Calculated properties

LDA predicts that Pd2AuHg (space group Fm-3m) has a cell volume per atom of 16.0 A^3/atom.
PBE predicts that InScY2N4 (space group R3m, no. 160) has an electron effective mass of 0.38 m_0.
GFN1-xTB (tight binding) gives WMoS2Se2 (space group Cm) (+1.6% uniaxial strain along [010]) a strain energy of 2.197 meV atom⁻¹ and a uniaxial stress (+ tensile, − compressive) of 2.389 GPa.
rVV10 predicts that AlBN2 (space group Pmm2, no. 25) (remark: doubtful) has a hole conductivity effective mass (directional harmonic mean) of 2.058 m_0.
PBEsol predicts that PbSiGe2 (space group P-4m2) (+2.4% uniaxial strain along [100]) has a cell volume per atom of 26.1 A^3/atom.
PBE gives hcp Mg (space group P63/mmc, no. 194) ((0001) in-plane biaxial strain of +1%) (remark: without LO-TO splitting) a highest phonon wavenumber at q = 0 (without LO–TO splitting) of 257 cm-1. Experiment gives unstrained Mg (hcp, P63/mmc) a highest zone-centre phonon of 7.23 THz (290 K, Γ3+ mode, from force-constant fit to measured phonon data).
r²SCAN predicts that ordered SnSe0.5Te1.5 (space group P3m1, no. 156) (remark: doubtful: it includes the strain energy of another functional's geometry) has a formation enthalpy of -0.02 eV atom⁻¹.
PBE+D3(BJ) gives kochkarite (Bi4PbTe7) ((0001) biaxial strain, ε∥ = +1.5%, ε⊥ = 0) a strain energy of 4.154 meV atom⁻¹ and a mean in-plane stress σ∥ (positive = tensile) of 1.327 GPa.
PBEsol gives In2Ga3N5 (space group R3m) (remark: without LO-TO splitting) a highest phonon wavenumber at q = 0 (without LO–TO splitting) of 698 cm-1.
LAK predicts that GaLaGe (space group P-6m2, no. 187) (remark: doubtful: it includes the strain energy of another functional's geometry) has a formation enthalpy of -0.76 eV atom⁻¹.
MACE-MPA-0 (machine-learned potential) predicts that Ta2SrBaO6 (space group P4/mmm, no. 123) (remark: without LO-TO splitting) has a highest phonon wavenumber at q = 0 (without LO–TO splitting) of 568 cm-1.
PBEsol gives TiO2 (space group P6222, no. 180) a density ρ of 2.240 g/cm3, an average nearest-neighbour interatomic distance of 1.810 Å, a cell parameter a of 5.715 Å, a cell parameter along the c axis of 6.279 Å and a minimum Ti–neighbor distance d_min of 1.810 Å. In the lab, TiO2 (phase not stated) shows a density of 4.26 g/cm³.
PBEsol predicts that RuTiSr2O6 (space group P4/mmm, no. 123) has a near-Fermi-level density of states (DOS, window half-width ≈ 0.2 eV) of 0.360 states/eV per atom.
PBEsol predicts that Pr2CN2O2 (space group P-3m1) (-0.75% uniaxial strain along [11-20]) has a calculated E_gap of 0.00 eV.
LDA predicts that ordered Mo0.5W0.5Se2 (space group P-3m1, no. 164) (uniaxially strained by +1.2% along [11-20]) has a calculated E_gap of 0.70 eV. Experiment gives Mo0.5W0.5Se2 (monolayer, P63/mmc) an optical gap of 1.65 eV (monolayer, 12 K, photoluminescence).
Tersoff (force field) predicts that SiGe (space group P-6m2) (-1.5% biaxial strain in the (10-10) plane) (remark: without LO-TO splitting) has a highest phonon wavenumber at q = 0 (without LO–TO splitting) of 522 cm-1. As measured, Si0.5Ge0.5 (diamond-type random alloy, Fd-3m) has a highest zone-centre phonon of 490 cm⁻¹ (film, 300 K, Raman scattering).
PBEsol predicts that HfTaGe2Si2 (space group C2) has an average distance from the Hf site to its 14 nearest neighbors of 2.935 Å.
PET-OMAD-S (machine-learned potential) predicts that ZnCd3Se3Te (space group P3m1, no. 156) has a formation enthalpy of -0.53 eV atom⁻¹.
PW91 predicts that Co3Ru2W (space group P3m1, no. 156) has a magnetic moment per atom of 0.51 μB per atom.
rSCAN gives K2CuSbCl6 (space group Fm-3m) (remark: doubtful: it includes the strain energy of another functional's geometry) a formation enthalpy of -1.39 eV atom⁻¹.
PBEsol predicts that zinc-blende SnC (space group F-43m, no. 216) has a B0 of 134 GPa.
PBE+D3(BJ) predicts that YLiF2I2 (space group R3m, no. 160) (remark: doubtful) has a cell parameter along the c axis of 30.69 Å.
vdW-DF-cx gives InB3N4 (space group P-43m, no. 215) a B0 of 268 GPa.
SevenNet-l3i5 (machine-learned potential) gives Li2AuAsSe4 (space group P-42m, no. 111) a cell volume per atom of 25.2 A^3/atom.